Simulation summary

[PBE] CoAg intermetallic (P6̄m2, hexagonal), -1% [112̄0] uniaxial strain: volume = 14.6 Å³/atom
[PBE] Al₄SbAs₃ (P4̄3m, cubic), +0.75% (001) biaxial strain: volume = 25.3 Å³/atom
[PBEsol] Sn3Si (P-4m2), +1.6% uniaxial strain along [110]: volume = 30.9 Å³/atom
[EAM (force field)] FeCoNi₂ intermetallic (F4̄3m, cubic), P = 3 GPa: volume = 11.1 Å³/atom
[PBEsol] titanium bismuth iron oxide TiBiFe₂O₆ (R3, rhombohedral), P = 1.5 GPa (remark: not the ground state): volume = 11.4 Å³/atom
[PBEsol] MgInAlO4 (R3m): volume = 11.2 Å³/atom
[MACE-MPA-0 (machine-learned potential)] lead iron oxide PbFe₂O₄ (Ama2, orthorhombic) (remark: not the ground state): volume = 16.7 Å³/atom
[r2SCAN] Ge5Si3 (Pmm2): volume = 21.7 Å³/atom
[PET-OMat-S (machine-learned potential)] TiTaC2 (P4/mmm): volume = 10.7 Å³/atom
[PBEsol] Ba₂SrSi₆N₂O₁₂ (P3, trigonal), P = 3 GPa: volume = 12.8 Å³/atom
[rev-vdW-DF2] CaInNH₂ (P6̄m2, hexagonal), P = 3 GPa: volume = 17.4 Å³/atom
[r2SCAN] rutile NiF₂ (P4₂/mnm, tetragonal): volume = 11.0 Å³/atom; vs lab value: volume = 11.11 Å³/atom (diffraction)
[PET-OMat-S+D3(BJ) (machine-learned potential)] Al₃BN₄ (Pm, monoclinic), P = 4 GPa: volume = 9.1 Å³/atom
[PET-OMAD-S (machine-learned potential)] cubic Laves phase LaIr₂, -1.5% (001) biaxial strain: volume = 18.5 Å³/atom; vs lab value: unstrained LaIr2 (Fd-3m): volume = 18.92 Å³/atom (diffraction)
[PBEsol] Li₄SnSiP₄ (Amm2, orthorhombic): volume = 18.0 Å³/atom
[PBE] scandium iron germanide ScFeGe (P6̄2m, hexagonal), -1.6% [0001] uniaxial strain: volume = 15.9 Å³/atom